[hybrid DFT (HSE06)] zircon-type YVO4, H_{O}, site fraction 1/24: calculated largest E_g near the Fermi energy = 2.378 eV, calculated HOMO-LUMO gap = 1.906 eV, net spin magnetic moment per cell = 1 Bohr magnetons, max. atomic spin moment m_s = 0.898 Bohr magnetons; vs lab value: YVO4 (I41/amd): optical gap 3.78 eV (at an unstated temperature, by optical absorption, on a single crystal)
[DFT (r2SCAN)] LiHFeAsO5 [#2], Mg_{Li}, site fraction 1/4 (remark: not the ground state): calculated largest E_g near the Fermi energy = 1.170 eV, calculated HOMO-LUMO gap = 0.000 eV
[hybrid DFT (HSE06)] PbGeP2O8 [C2/c], neutral P-on-Ge antisite, 48-atom cell: calculated largest E_g near the Fermi energy = 3.567 eV, calculated HOMO-LUMO gap = 1.452 eV, net spin magnetic moment per cell = 1 Bohr magnetons, max. atomic spin moment m_s = 0.301 Bohr magnetons
[hybrid DFT (HSE06)] BaS (barium sulfide) [#166], V_{S}⁰, biaxially strained by +0.8% in the (111) plane, cell of 32 atoms (remark: doubtful: the run may have ended in a false, metastable or unconverged electronic or spin state): calculated largest E_g near the Fermi energy = 1.683 eV, net spin magnetic moment per cell = 2 Bohr magnetons, max. atomic spin moment m_s = 0.021 Bohr magnetons; vs lab value: undoped BaS (Fm-3m): band gap 4.0 eV
[PBE0] SnGe3Te4 [#160], Hg_{Ge}, site fraction 1/12 (remark: doubtful): calculated largest E_g near the Fermi energy = 0.773 eV, calculated HOMO-LUMO gap = 0.773 eV
[HISS] Sr2NiPoO6 [#12], V_{O}⁰ (5-fold site), 30-atom supercell: calculated largest E_g near the Fermi energy = 1.005 eV, calculated HOMO-LUMO gap = 1.005 eV
[r2SCAN-L] Zn2PN3 [Cmc21], Ni substituting for P, 25% Ni: calculated largest E_g near the Fermi energy = 1.800 eV, calculated HOMO-LUMO gap = 0.000 eV; vs lab value: Zn2PN3 (Cmc21): optical gap 3.7 eV (at an unstated temperature, by diffuse reflectance spectroscopy, on a powder)
[hybrid DFT (HSE06)] stannite Cu2CdSnS4 [I-42m], Er substituting for Sn, 1 in 4: calculated largest E_g near the Fermi energy = 1.200 eV, calculated HOMO-LUMO gap = 0.000 eV; vs lab value: undoped Cu2CdSnS4 (I-42m): band gap 1.38 eV
[GW (G0W0 from r2SCAN)] Ca2MgO3 (calcium magnesium oxide) [#164], S_{O} (next to 3 Ca and 3 Mg), site fraction 1/12: calculated largest E_g near the Fermi energy = 5.989 eV, calculated HOMO-LUMO gap = 5.989 eV
[HSE03] Pt3TeS5, V_{Pt}⁰ (next to 5 S and 1 Te) in a sheet, 27-atom supercell: calculated largest E_g near the Fermi energy = 0.827 eV, calculated HOMO-LUMO gap = 0.827 eV
[TPSSh] Sr4GeTeI2 [P2/m], neutral Te-on-Sr antisite (next to 2 Ge, 3 I and 1 Te), 32-atom cell: calculated largest E_g near the Fermi energy = 0.928 eV, calculated HOMO-LUMO gap = 0.928 eV
[GW (G0W0 from HSE06)] HP2-SiS2 [P21/c], Ge substituting for Si (site 1 of 3), 1 in 12: calculated largest E_g near the Fermi energy = 4.505 eV, calculated HOMO-LUMO gap = 4.505 eV